Simulation summary

GW (G0W0@PBE) run on monoclinic GeO2 in P21/c, on the lattice of TiO2 finished: calculated VBM–CBM gap = 2.34 eV [experiment: unstrained GeO2 (rutile, P42/mnm): band gap = 4.68 eV (10 K, optical absorption)]
PBEsol run on tetragonal strontium magnesium oxide (SrMgO2) in P4/nmm finished: calculated VBM–CBM gap = 3.15 eV